Within PET-OMAD-S (machine-learned potential), ordered Ga0.4Al0.6As (Imm2, orthorhombic) (remark: without LO-TO splitting) is found to have a highest phonon wavenumber at q = 0 (without LO–TO splitting) of 354 1/cm.

Within MACE-MPA-0 (machine-learned potential), delta-Al3Ni2 (remark: without LO-TO splitting) is found to have a highest phonon wavenumber at q = 0 (without LO–TO splitting) of 361 1/cm.

strontium zinc oxide (Cmcm, orthorhombic) was studied in r²SCAN (remark: without LO-TO splitting), where its highest phonon wavenumber at q = 0 (without LO–TO splitting) equals 656 1/cm.

Within GGA-PBEsol, Ba2ZrSnO6 (Fm-3m, cubic) (remark: without LO-TO splitting) is found to have a highest phonon wavenumber at q = 0 (without LO–TO splitting) of 767 1/cm.

Within GGA-PBEsol, GeSi2 (I4_1/amd, tetragonal) (pressure: 0.5 GPa) (remark: without LO-TO splitting) is found to have a highest phonon wavenumber at q = 0 (without LO–TO splitting) of 485 1/cm.

Within GGA-PBEsol, 4H-zinc sulfide (-1.2% [11-20] uniaxial strain) (remark: without LO-TO splitting) is found to have a highest phonon wavenumber at q = 0 (without LO–TO splitting) of 339 1/cm. As measured, unstrained ZnS (F-43m) has a highest zone-centre phonon of 277 cm⁻¹ (Raman scattering at room temperature).

Within GFN1-xTB (tight binding), silicon carbide (Imm2, orthorhombic) (remark: without LO-TO splitting) is found to have a highest phonon wavenumber at q = 0 (without LO–TO splitting) of 832 1/cm. Experiment gives SiC (3C (zinc blende), F-43m) a highest zone-centre phonon of 797.5 cm⁻¹ (292 K, FTIR reflectance).

CaRuCuSi2 (I-4m2) was studied in MACE-MPA-0 (machine-learned potential) (remark: without LO-TO splitting), where its highest phonon wavenumber at q = 0 (without LO–TO splitting) equals 325 1/cm.